DFT results

ordered Hg0.5Zn0.5S (#156), +1.6% uniaxial strain along [0001] by PW91 (remark: without LO-TO splitting) -> top optical phonon 326 cm⁻¹
hexagonal-diamond germanium (#194) by PET-OMAD-S (machine-learned potential) (remark: without LO-TO splitting) -> top optical phonon 285 cm⁻¹ [experiment: highest zone-centre phonon = 299 cm⁻¹ (4-layer polytype, powder, Raman)]